Computed values

CAM-B3LYP gives β-gallium(II) selenide (space group P6$_3$/mmc) (uniaxial [1$\bar{1}$00] strain of -1.5%) a theoretical E$_{gap}$ of 4.46 eV. Experimentally, unstrained GaSe (P63/mmc) has a band gap of 1.98 eV (295 K, optical absorption). r²SCANh predicts that Ag2POF5 (space group Imm2) has a theoretical E$_{gap}$ of 3.40 eV. DFT-HSE06 predicts that Sc$_3$In$_2$GaN$_6$ (space group P3m1) (strained +2.25% in shear between [1$\bar{1}$00] and [0001]) has a theoretical E$_{gap}$ of 2.28 eV. DFT (LDA) predicts that Cd$_3$HgZn$_2$S$_6$ (space group P3m1) has a theoretical E$_{gap}$ of 0.73 eV. DFT-HSE06 predicts that Hf$_2$Co (space group I4/mcm) has a theoretical E$_{gap}$ of 0.00 eV. Experiment gives Hf2Co (E9_3, Fd-3m) a band gap of 0 eV (a metal, no gap). MS-PBEl gives NbTi$_3$N$_4$ (space group Pmmm) (in the unit cell of HfTi$_3$N$_4$) a theoretical E$_{gap}$ of 0.00 eV. DFT-PBEsol predicts that YSc$_5$Se$_3$S$_3$ (space group Cm) has a theoretical E$_{gap}$ of 0.00 eV. DFT-HSE06 gives Al3N2As (space group P63mc) a theoretical E$_{gap}$ of 0.00 eV. OFR2 gives Mo2Cr3Fe (space group R-3m) (+3% uniaxial strain along [11-20], other dimensions held) a theoretical E$_{gap}$ of 0.00 eV. DFT-HSE06 gives GeSi$_5$ (space group I$\bar{4}$m2) a theoretical E$_{gap}$ of 1.13 eV. r²SCAN0 gives Zn$_3$S$_2$Se (space group I$\bar{4}$m2) a theoretical E$_{gap}$ of 3.95 eV. PBEsol0 predicts that Al$_4$PAs$_2$Sb (space group I$\bar{4}$) (in the unit cell of Ga$_4$PAs$_2$Sb) has a theoretical E$_{gap}$ of 2.26 eV.